r2SCAN+rVV10 gives rhombohedral scandium indium sulfide ScInS$_2$ in R-3m, No. 166 a density of 4.17 g cm⁻³, a decomposition energy ΔE$_d$ (compound minus competing phases) of 47 meV per atom and an E$_{coh}$ of 4.77 eV/atom. r2SCAN+U predicts that AlV3O6F2 in Pmm2 has a density of 4.31 g cm⁻³ and a decomposition energy ΔE$_d$ (compound minus competing phases) of 32 meV per atom. HSEsol gives Rb2Sn4TeI8 in I4/m a net magnetization of 0.00 μB/atom. HSE06 gives trigonal lithium bismuth selenide LiBiSe$_2$ in P-3m1, No. 164 a calculated bandgap energy of 1.58 eV. r2SCAN+U gives orthorhombic iron niobium oxide FeNbO$_4$ in P2$_1$2$_1$2, No. 18 (remark: without LO-TO splitting) a highest-frequency Γ mode without LO–TO splitting of 821 1/cm. In experiments on FeNbO4 (monoclinic, ordered wolframite type, P2/c), the highest zone-centre phonon is 818 cm⁻¹ (powder, Raman). r2SCAN+rVV10 predicts that rhombohedral Mg$_4$Se$_3$S in R-3m, No. 166 has a net magnetization of 0.00 μB/atom. r2SCAN predicts that a (321)-oriented cubic ruthenium tin antimonide Ru$_3$Sn$_4$Sb$_3$ surface in Im-3m, No. 229 has a surface energy of 1.07 J/m2. r2SCAN+D4, for the best-conducting or the mean polarisation predicts that 1T-ZrTe2 in P-3m1 (wavelength: 705, thickness: 10) has a photon energy at which the imaginary part of the interband dielectric function reaches 1 (highest-conductivity polarization or polarization average) of 0.65 eV. r2SCAN+rVV10 gives a (001)-oriented tetragonal Sr$_4$As$_2$O surface in I4/mmm, No. 139 a surface energy of 0.65 J/m2. r2SCAN predicts that monoclinic zinc gallium oxide Zn$_2$Ga$_2$O$_5$ in Cm, No. 8 has an optical dielectric constant calculated with r2SCAN of 3.41. r2SCAN predicts that tetragonal Hf$_3$ON$_3$ in P4/mmm, No. 123 has a volume of 12.3 Å³/atom. r2SCAN+rVV10 gives monoclinic scandium selenide ScSe$_2$ in C2/m, No. 12 a heat of formation of -1.59 eV/atom. r2SCAN gives Sc3BN in P-3m1 (remark: the magnetic order is undecided) a largest local moment of 0.46 μ_B, a net magnetization of 0.11 T, a magnitude of the spin polarization at the Fermi level of 32 % and a magnetic energy difference ΔE = E$_{other}$ − E$_{FM}$ (lowest-energy other order) of 0.2 meV per magnetic atom. r2SCAN gives tetragonal calcium thorium phosphide CaTh$_4$P$_5$ in I4/m, No. 87 an absolute reflectance anisotropy between polarizations at 555 nm of 2 points. r2SCAN gives orthorhombic BiNbO$_2$(SeO$_3$)$_2$ in Aem2, No. 39 an optical dielectric constant calculated with r2SCAN of 4.71. Boltzmann equation in r2SCAN+rVV10 gives SrAgAs in P63/mmc (temperature: 300, grain: 50) an orientation-averaged phonon thermal conductivity at 300 K from r²SCAN Boltzmann transport calculations of 2.73 W/(m K), a lattice thermal conductivity along the least conductive direction at 300 K (BTE, r2SCAN) of 2.27 W/(m K), an anisotropy factor κ$_{lat}$(max)/κ$_{lat}$(min) at T = 300 K from the BTE with the r2SCAN meta-GGA of 1.30, a r2SCAN Boltzmann-equation mean phonon linewidth relative to frequency at 300 K of 1.94 %, a r2SCAN BTE coherent share of κ$_{lat}$ at 300 K of 3.06 % and an average lattice thermal conductivity at 300 K for a grain size of 50 nm (r2SCAN+rVV10) of 1.8 W/(m K).